## NbZrCN (space group P2_1/m, monoclinic)
HISS results
electronic density of states near the Fermi level (within about 0.2 eV): 0.264 states/eV per atom

## Mo6SiAs (space group Pm-3, cubic)
PET-MAD-S 1.6 (machine-learned potential) results
shear modulus (VRH average): 127.0 GPa
VRH-averaged elastic modulus E: 319.0 GPa
C11: 453.2 GPa
C12: 99.89 GPa
C44: 101.6 GPa
Poisson's ratio (Hill): 0.256

## Al3TaW2 (space group Cmmm, orthorhombic)
HSE06 results
calculated VBM–CBM gap: 0.0 eV

## AlInBaTe4 (space group P4/nbm, tetragonal)
MACE-MPA-0 (machine-learned potential) results
C44: 12.88 GPa
Poisson's ratio (Hill): 0.230
longitudinal sound velocity vl (polycrystalline): 2.687 km/s
polycrystalline shear wave velocity: 1.591 km/s
ΘD (elastic): 154.2 K

## Sn2Cd4SeTe5 (space group P3m1, trigonal)
LDA results
remark: doubtful: it includes the strain energy of another functional's geometry
ΔHf: -0.3 eV/atom

## ScSbCo2O6 (space group R3, rhombohedral)
PBEsol results
remark: not the ground state
magnetic moment per atom: 0.6 μ_B/atom

## VCo2Zn (space group P4/mmm)
PET-OMat-S (machine-learned potential) results
lowest optical-branch frequency at the BZ center (negative for an imaginary mode): 168.3 cm^-1

## Pt8Pd (space group I4/mmm)
PBEsol results
remark: without LO-TO splitting
highest-frequency Γ mode without LO–TO splitting: 191 cm^-1

## CuFr5O2Te (space group P4/mmm, tetragonal), -3% equibiaxial strain in (110)
PET-MAD-S 1.6 (machine-learned potential) results
cell volume per atom: 38 A^3/atom

## ZnGeN2 (space group R-3m), on the lattice of ZnSiN2
HSE06 results
calculated VBM–CBM gap: 2.9 eV
experimental value: unstrained ZnGeN2 (Pna21): band gap 3.2 eV (powder, diffuse reflectance at room temperature)

## BiAl4InSb4 (space group Cm, monoclinic)
PBEsol results
remark: without LO-TO splitting
highest-frequency Γ mode without LO–TO splitting: 310 cm^-1

## Na2CaPbCl6 (space group R3)
r²SCAN results
remark: doubtful
orientationally averaged effective hole mass (harmonic average): 7.213 m_e

## ZnCuTi4 (space group P4/mmm, tetragonal)
HSE06 results
calculated VBM–CBM gap: 0.0 eV

## delafossite InAgO2, -0.8% equibiaxial strain in (11-20)
r2SCAN-L results
cell volume per atom: 15 A^3/atom
experimental value: unstrained InAgO2 (R-3m): volume 14.63 Å³/atom (diffraction)

## Zn4SnS5 (space group Imm2, orthorhombic)
HSE06 results
remark: without LO-TO splitting
highest-frequency Γ mode without LO–TO splitting: 328 cm^-1

## Hg2TiSe2S2 (space group Fmm2)
PET-OMat-S (machine-learned potential) results
shear modulus (VRH average): 10.55 GPa
VRH-averaged elastic modulus E: 27.29 GPa
Poisson's ratio (Hill): 0.293
longitudinal sound velocity vl (polycrystalline): 2.537 km/s
polycrystalline shear wave velocity: 1.372 km/s
ΘD (elastic): 149.4 K